DFT results

| Formula | Space group | Case | Method | Remark | Result | experiment |
|---|---|---|---|---|---|---|
| Cs2AgBiCl6 double perovskite | Fm-3m | - | r2SCAN+rVV10 | - | C33 54.1 GPa; C44 9.3 GPa; C66 9.3 GPa | C44 = 8.55 GPa (single crystal, 293 K, Brillouin light scattering) |
| ErFeO3 | Pnma | - | r2SCAN+D4 | - | volume 10.9 Å^3/atom | volume = 11.15 Å³/atom (diffraction) |
| Bi2I4O13 | P212121 | - | LDA | - | volume 14.5 Å^3/atom | volume = 15.62 Å³/atom (163 K, diffraction) |
| gamma-CuBr | F-43m | - | HSEsol | - | highest phonon frequency as q → 0 including the nonanalytic term 170 cm-1; LO phonon frequency at Γ 170 cm-1 | zone-centre LO phonon = 169 cm⁻¹ (zinc blende, 190 K, Raman) |
| BaSO4 | Pnma | - | HSE06 | - | compression modulus 53 GPa | bulk modulus = 58.9 GPa (barite) |
| 2H-SnS2 | P-3m1 | - | B3LYP | it relaxed far from the starting structure; the highest polar mode's | ω_TO(Γ) 340 cm-1 | - |
| TlPbI3 | Cmcm | on the r2SCAN+rVV10 structure | B3LYP | - | theoretical E_g 3.18 eV | band gap = 2.3 eV |
| c-Zr3N4 | I-43d | - | vdW-DF-cx | - | volume 10.8 Å^3/atom | volume = 10.94 Å³/atom (diffraction) |
| YAP (YAlO3) | - | - | PBE | - | compression modulus 190 GPa | bulk modulus = 192 GPa |
| monoclinic CuF2 | - | - | r2SCAN+D4 | - | volume 11.4 Å^3/atom | volume = 11.57 Å³/atom (diffraction) |
| C15 Laves phase CeIr2 | - | - | PBEsol | - | Ce spin moment 0.00 μ_B | - |
| ceria (CeO2) | Fm-3m | at the r2SCAN geometry | AFQMC | in a supercell of 6 atoms, carried to the infinite crystal by the RPA | volume 13.1 Å^3/atom | volume = 13.18 Å³/atom (298 K, diffraction) |
| Mn3Sn | P6_3/mmc | - | B3LYP | - | Mn spin moment 4.26 μ_B | ordered moment = 3 μB (hexagonal, AB-stacked breathing kagome, for Mn, neutron diffraction) |
| Th2Se5 | Pbcn | on the r2SCAN structure | r2SCAN with independent particles and HSE06's gap, where absorption reaches 1 per μm | - | theoretical optical band gap 1.42 eV | - |
| O'3-NaNiO2 | C2/m | - | HSE06+D3 | - | lattice constant a 5.264 Å; cell length b 2.785 Å; unit cell dimension c 5.500 Å; crystallographic angle β 110.73 degrees | a = 5.321, b = 2.844, c = 5.582 Å (powder diffraction, on the paper's own axes) |
| Sc3CrO6 | R-3 | - | B3LYP | the highest polar mode's | ω_TO(Γ) 630 cm-1 | - |